DFT results

[HSE06, corrected for spin-orbit coupling] TlHgCl3 (space group Pnma, orthorhombic): formation energy = -0.9 eV/atom
[DFT (PBEsol)] CdCl2-type nickel diiodide (space group R-3m, rhombohedral): spin moment of Ni = 1.16 μB [experiment: ordered moment = 1.6 μB (for Ni, at 4.2 K)]
[revPBE+D3] B1 ytterbium monoarsenide: magnetic moment = 0.0 μB/atom
[HSE06+D3] rhombohedral elemental antimony (space group R-3m, rhombohedral): lattice constant a = 4.256 Å, lattice constant c = 10.944 Å [experiment: a = 4.31, c = 11.25 Å (rhombohedral)]